Benchmark for TmZrSb (I4/mmm)

Lattice constant a: calculated: PBEsol 4.271 Å | lab: 4.174 Å (powder X-ray diffraction)
Lattice constant c: calculated: PBEsol 16.31 Å | lab: 15.997 Å (powder X-ray diffraction)